First-principles data

Within r2SCAN+D4, LiBaF3 (space group Pm-3m, no. 221) is found to have a static dielectric constant of 12.7. When it is measured, the static permittivity is 11.71 (cubic).

SrCd2Sb2 (space group P-3m1, no. 164) was studied in DFT (PBE), where its lattice constant a equals 4.792 Å and its lattice constant c equals 7.894 Å. Experiment gives it a = 4.709, c = 7.822 Å (diffraction).

Within HSE06 hybrid DFT, Ag2GeS3 (space group Cmc2_1, no. 36) (based on the r2SCAN crystal structure) is found to have a calculated band gap of 1.64 eV. Measurements on Ag2GeS3 (Cmc21) find a band gap of 1.98 eV (optical absorption edge).

Y5Sn3 (space group P6_3/mcm, no. 193) was studied in DFT (PBE), where its lattice constant a equals 8.971 Å and its lattice constant c equals 6.585 Å. Experiment gives Y5Sn3 (P63/mcm) a = 8.902, c = 6.536 Å (hexagonal, hP16).

Within B3LYP, stannite-type Cu2ZnSnSe4 is found to have a volume of 24.7 Å³ per atom. Measurements on Cu2ZnSnSe4 (I-42m) find a volume of 22.93 Å³/atom (diffraction).

Ti5Si3 (space group P6_3/mcm, no. 193) was studied in HSE06 hybrid DFT, where its volume equals 15.2 Å³ per atom. Measurements on Ti5Si3 (P63/mcm) find a volume of 15.57 Å³/atom (diffraction).

Within vdW-DF3-opt2, Ti5Ge3 (space group P6_3/mcm, no. 193) is found to have a lattice constant a of 7.532 Å and a lattice constant c of 5.171 Å. Measurements on Ti5Ge3 (P63/mcm) find a = 7.563, c = 5.228 Å (D8_8).

Within r2SCAN meta-GGA, Cs2Hg6S7 (space group P4_2nm, no. 102) is found to have a cohesive energy of 2.19 eV per atom.

vacancy-ordered double perovskite Rb2SnBr6 (space group Fm-3m, no. 225) was studied in HSEsol, where its calculated least direct gap equals 2.37 eV.

chalcopyrite CdSnAs2 was studied in BEEF-vdW, where its formation energy equals -0.13 eV per atom. Measurements on CdSnAs2 (I-42d) find a formation enthalpy of -60.7 kJ/mol.

IrSn2 (space group Fm-3m) was studied in MACE-MPA-0 (a learned potential that was trained on PBE), at its own relaxed structure and not DFT's, where its formation energy equals -0.29 eV per atom.

RbAuI3 (space group C2/m, no. 12) was studied in revTPSS, where its formation energy equals -0.66 eV per atom.

CrCl2 (space group Pnnm, no. 58) was studied in optB86b-vdW, where its volume equals 21.9 Å³ per atom. As measured, CrCl2 (Pnnm) has a volume of 22.88 Å³/atom (diffraction).

LuIr2 (space group Fd-3m, no. 227) was studied in PET-OMATPES (a learned potential that was trained on r2SCAN), at its own relaxed structure and not DFT's, where its formation energy equals -0.91 eV per atom.

rock-salt SrO (space group Fm-3m) was studied in SCAN, where its isotropic shear modulus equals 63.1 GPa, its isotropic Young's modulus equals 156 GPa, its isotropic Poisson's ratio equals 0.237, its elastic constant C11 equals 198 GPa, its elastic constant C12 equals 49.7 GPa and its elastic constant C13 equals 49.7 GPa. In experiments on SrO (Fm-3m), the shear modulus is 58.1 GPa (298 K), the Young's modulus is 143 GPa (cubic, polycrystal, 293 K, isotropic average from single-crystal data), the Poisson's ratio is 0.212 (300 K, Hill average of single-crystal elastic constants), the C11 is 168.2 GPa (single crystal, 240 K) and the C12 is 43.5 GPa (rock salt, single crystal).

Within BLYP, C14 TiMn2 is found to have a volume of 13.0 Å³ per atom. Experimentally, it has a volume of 13.38 Å³/atom (diffraction).